Simulation summary

## IrSn2 (Fm-3m)
MS2 results
atomic volume: 21 Å³ per atom
measured: volume = 21.22 Å³/atom (diffraction)

## Mg$_{7}$Ti (No. 187), -0.75% biaxial strain in the (0001) plane
SevenNet-l3i5 (machine-learned potential) results
atomic volume: 22 Å³ per atom

## Si$_{5}$C$_{3}$ (No. 215), -3% biaxial strain in the (001) plane
PBE results
calculated energy band gap: 0.0 eV

## CaNi$_{2}$Si$_{2}$ (No. 139)
PBEsol results
softest optical mode frequency at q = 0 (negative if unstable): 141.9 1/cm

## Al$_{2}$AsSb (No. 123)
PBEsol+SOC results
D(E) averaged from about 0.2 eV below to about 0.2 eV above E$_{F}$: 0.491 states/eV per atom
Fermi-surface average of v$_{F}$: 6.466 10⁵ m/s

## Sc$_{6}$HgAlC$_{2}$ (No. 123)
LDA results
D(E) averaged from about 0.2 eV below to about 0.2 eV above E$_{F}$: 0.779 states/eV per atom

## BaPd$_{2}$As$_{2}$ (No. 123)
PBE results
D(E) averaged from about 0.2 eV below to about 0.2 eV above E$_{F}$: 0.394 states/eV per atom

## 1T-manganese ditelluride
rev-vdW-DF2 results
D(E) averaged from about 0.2 eV below to about 0.2 eV above E$_{F}$: 0.709 states/eV per atom
Fermi-surface average of v$_{F}$: 3.826 10⁵ m/s
spin polarisation near the Fermi level: -9.84 %
highest spin moment of any atom: 2.990 μ_B
structural energy difference relative to the Pa$\bar{3}$ form: -90.13 meV atom⁻¹
measured: MnTe2 (pyrite, Pa-3): ordered moment = 5 μB (for Mn)

## Fe$_{3}$PtNi$_{3}$ (No. 160), +1.2% biaxial strain in the (0001) plane
PBE results
atomic volume: 12 Å³ per atom

## Hg2SSe (P-4m2)
PBE results
remark: without LO-TO splitting
ω$_{max}$(Γ): 212 1/cm

## InCrO3 (R3c)
r²SCAN results
remark: doubtful
calculated energy band gap: 1.7 eV

## In$_{2}$GaTe$_{4}$ (No. 156)
r2SCAN+D3(BJ) results
atomic volume: 34 Å³ per atom

## TaNb$_{5}$C$_{2}$N$_{4}$ (No. 12), +0.8% biaxial strain in the (010) plane
PET-OMAD-S (machine-learned potential) results
E$_{strain}$: 2.212 meV atom⁻¹
⟨σ$_{∥}$⟩ (tension positive): 3.984 GPa

## WMoSe2Te2 (P21/m), -1.6% biaxial strain in the (001) plane
PBE results
D(E) averaged from about 0.4 eV below to about 0.4 eV above E$_{F}$: 0.310 states/eV per atom

## GaAlSe$_{3}$ (No. 8)
PBEsol results
volumetric mass density: 5.026 g/cm³
mean distance to the closest neighbouring atom: 2.442 Å
unit cell dimension a: 16.08 Å
cell length b: 3.810 Å
unit-cell edge length c: 7.390 Å
lattice angle β of the conventional cell: 103.2 °

## gold dioxide (No. 63), +3% biaxial strain in the (001) plane, other dimensions held
rev-vdW-DF2 results
D(E) averaged from about 0.2 eV below to about 0.2 eV above E$_{F}$: 0.795 states/eV per atom

## KMoO$_{4}$ (No. 88)
PET-OMat-S (machine-learned potential) results
atomic volume: 17 Å³ per atom

## TaSbO$_{5}$ (No. 63)
PBEsol results
electron band mass: 0.44 m_e

## rock-salt cadmium monoxide
AM05 results
atomic volume: 13 Å³ per atom
measured: volume = 12.94 Å³/atom (diffraction)

## cubic lead(II) titanate
GW (G₀W₀@PBE) results
calculated min. direct gap: 2.821 eV

## W$_{2}$Zr$_{2}$Se$_{7}$Te (No. 156)
rev-vdW-DF2 results
D(E) averaged from about 0.4 eV below to about 0.4 eV above E$_{F}$: 0.316 states/eV per atom

## Ga2Al4AsPSb4 (P3m1), -0.8% biaxial strain in the (0001) plane
PBE0@PBE results
calculated min. direct gap: 1.362 eV

## HfMoN$_{2}$ (No. 174)
PBE results
D(E) averaged from about 0.4 eV below to about 0.4 eV above E$_{F}$: 0.192 states/eV per atom

## Nb (Fm-3m)
PBEsol results
D(E) averaged from about 0.2 eV below to about 0.2 eV above E$_{F}$: 1.500 states/eV per atom
Fermi-surface average of v$_{F}$: 5.111 10⁵ m/s

## cubic titanium disulphide (No. 227), at 6 GPa
PBE results
atomic volume: 18 Å³ per atom
measured: TiS2 (C2/m) at ambient pressure: volume = 39.12 Å³/atom (diffraction)

## HfZrN$_{2}$ (No. 187)
PET-OMat-S (machine-learned potential) results
elastic constant C$_{44}$: 79.35 GPa
polycrystalline Poisson's ratio ν (Hill average): 0.270
longitudinal wave velocity of the polycrystalline aggregate: 6.259 km/s
speed of sound (shear waves, polycrystal): 3.515 km/s
θ$_{D}$ from the mean sound velocity: 505.7 K

## Nd2Ru3Fe3Si4 (P2/m)
PBEsol results
atomic volume: 15 Å³ per atom

## H$_{2}$TaNbO$_{6}$ (No. 146)
PBE+U results
hole effective mass (harmonic mean over directions): 1.041 m_e

## FeCoTi$_{4}$O$_{8}$ (No. 216)
PBE results
remark: doubtful: it includes the strain energy of another functional's geometry
heat of formation: -2.3 eV per atom

## SnGeBi$_{4}$Te$_{8}$, ultrathin sheet, +3.6% biaxial strain in its plane
PBE results
remark: doubtful
hole effective mass (harmonic mean over directions): 0.515 m_e

## Li$_{4}$In$_{2}$GaAs (No. 166)
MACE-MPA-0 (machine-learned potential) results
compression modulus: 38 GPa

## LiScAs$_{2}$O$_{7}$ (No. 5)
PBE results
average of the 6 shortest interatomic distances from the Sc site: 2.110 Å